{"formula": "SbBO3", "sg": "Cc, monoclinic", "xc": "r2SCAN+D4", "mass density [g/cm³]": 4.47}
{"formula": "Bi2TeSe2", "sg": "P-3m1", "xc": "r2SCAN+rVV10", "volume [Å³/atom]": 31.6, "expt.": "Bi2TeSe2 (R-3m): volume 29.43 Å³/atom (diffraction)"}